Calculated properties

crystal  space group  system  experiment  functional  volume [Å³/atom]
B2 rhodium aluminide  -  at a pressure of 15 GPa  -  DFT (r2SCAN)  12.4
MgCdNF  P3m1, no. 156  (0001) biaxial strain, ε = +1.5%  -  PET-OMat-S (machine-learned potential)  16.2
zinc-blende tungsten mononitride  -  -  WN (P-6m2): volume = 10.23 Å³/atom (diffraction)  PW91  12.7
GaAlNAs  P3m1, no. 156  -  -  PET-OMAD-S (machine-learned potential)  16.3